r²SCAN run on orthorhombic HfGaB4 (space group Immm) finished: formation energy per atom = -0.26 eV/atom
GW (G₀W₀@HSE06) run on 1T-HfSe2, +2.25% shear strain between [11-20] and [1-100] finished: computed band gap = 1.35 eV [experiment: unstrained HfSe2 (P-3m1): band gap = 1.0 eV (295 K, scanning tunnelling spectroscopy)]
HSE06+D3(BJ) run on C16H4Cl4N4 (space group P-1), +1% biaxial strain in the (001) plane (remark: doubtful) finished: hole effective mass (harmonic mean over directions) = 1.487 m0
AM05 run on cubic Cu2FeAl (space group Fm-3m) (remark: not the ground state) finished: volume per atom = 12.1 Å³/atom